First-principles data

HfWS3Se [P3m1]
functional: r2SCAN
density of states within about 0.2 eV of the Fermi energy: 0.241 states/eV per atom

GaIn2ScN4 [P3m1], ε_biax = -2.4% in the (0001) plane
functional: PBE
cell length a: 3.393 Å
unit-cell edge length c: 11.40 Å
density: 5.851 g/cm3
average nearest-neighbour interatomic distance: 2.058 Å
shortest bond length from N to its first coordination sphere: 1.948 Å
d_max from N to its first coordination shell: 2.201 Å

ZrTaSi2 [Pmm2], at 2.5 GPa
functional: PET-MAD-S 1.6 (machine-learned potential)
average volume per atom: 16.6 Å^3/atom

L12 GaFe3 [Pm-3m]
functional: PBE
density of states within about 0.2 eV of the Fermi energy: 0.493 states/eV per atom
average Fermi velocity: 2.714 10⁵ m/s
spin polarization near EF: -15.51 %
highest spin moment of any atom: 2.373 μB
measured: GaFe3 (Fm-3m): ordered moment = 2.5 μB (for Fe)

ordered W0.5Mo0.5S2, 2D form, uniaxial strain of +3% in the sheet plane, transverse to the shortest primitive vector
functional: PBEsol
ionization potential: 5.84 eV

Al2Te3 [R3]
functional: PBEsol+D3(BJ)
reciprocal of the direction-averaged inverse hole effective mass: 0.386 m_0

In2Sc5N7 [I4/mmm], +2% equibiaxial strain in (110), other strain components zero
functional: PBE
remark: doubtful: the gap is so narrow that the bands may be inverted
electron effective mass: 0.26 m_0

Nb2Ta2CN3 [P4/mmm], pressurized to 4 GPa
functional: r2SCAN
volumetric change: -1.162 %

HfTi3CN3 [R3m]
functional: PET-OMat-S (machine-learned potential)
Voigt–Reuss–Hill shear modulus: 160.1 GPa
VRH-averaged elastic modulus E: 397.3 GPa
elastic tensor component C11: 464.1 GPa
elastic tensor component C12: 147.4 GPa
elastic tensor component C13: 156.3 GPa
elastic tensor component C33: 448.9 GPa

CuLuNBr [P3m1]
functional: PBE
calculated min. direct gap: 1.897 eV

Zn2MgO3 [P3m1], at the lattice parameters of CdZn2O3
functional: PBEsol
Debye temperature ΘD from the average sound velocity: 470.0 K

cubic HfCaO3
functional: PW91
average volume per atom: 13.8 Å^3/atom

AlGaSc3N5 [I4mm], ε_biax = +1.5% in the (001) plane
functional: WC
remark: doubtful: the gap is so narrow that the bands may be inverted
reciprocal of the direction-averaged inverse hole effective mass: 0.312 m_0

Ga2BiLuO6 [P4/mmm]
functional: PBEsol
E_form: -1.94 eV atom⁻¹

ZrGeO4 [Cmmm], [100] axis strained by +3%, remaining dimensions unchanged
functional: PET-OMAD-S (machine-learned potential)
ΔE vs. the undeformed cell: 12.47 meV per atom
axial stress under uniaxial loading (tensile positive): 11.52 GPa

SnCSiO6 [P2]
functional: PBE
density: 3.519 g/cm3
average nearest-neighbour interatomic distance: 1.531 Å
cell length a: 4.800 Å
cell parameter along the b axis: 5.512 Å
unit-cell edge length c: 5.072 Å
β (conventional cell): 116.4 °

V4Co6BGe6 [P-31m]
functional: PBE
highest spin moment of any atom: 0.890 μB

In2SbCl [Pmn21], ε_[010] = +1%, uniaxial
functional: HSE06@PBE
calculated min. direct gap: 0.853 eV

ordered Zr0.5Ti0.5Si [Pmmn]
functional: LDA
density of states within about 0.2 eV of the Fermi energy: 0.393 states/eV per atom

ZrN [P63/mmc]
functional: r2SCAN
remark: without LO-TO splitting
highest Γ-point phonon frequency: 622 1/cm

fcc Ag
functional: PBEsol
density: 10.77 g/cm3
average nearest-neighbour interatomic distance: 2.865 Å
cell length a: 4.051 Å
avg. NN distance at the Ag site (12 neighbors): 2.865 Å
measured: density = 10.49 g/cm³ (at STP), a = 4.085 Å

AgLi3O3 [P42/mnm]
functional: PBE
reciprocal of the direction-averaged inverse hole effective mass: 1.730 m_0
Voigt–Reuss–Hill shear modulus: 33.88 GPa
VRH-averaged elastic modulus E: 88.16 GPa
elastic tensor component C11: 121.2 GPa
elastic tensor component C12: 49.80 GPa
elastic tensor component C13: 52.82 GPa

ordered In0.5Ga0.5Se, 2D form
functional: PBE
electron effective mass: 0.16 m_0

AlGa5P6 [C222]
functional: PBEsol
calculated Eg: 1.47 eV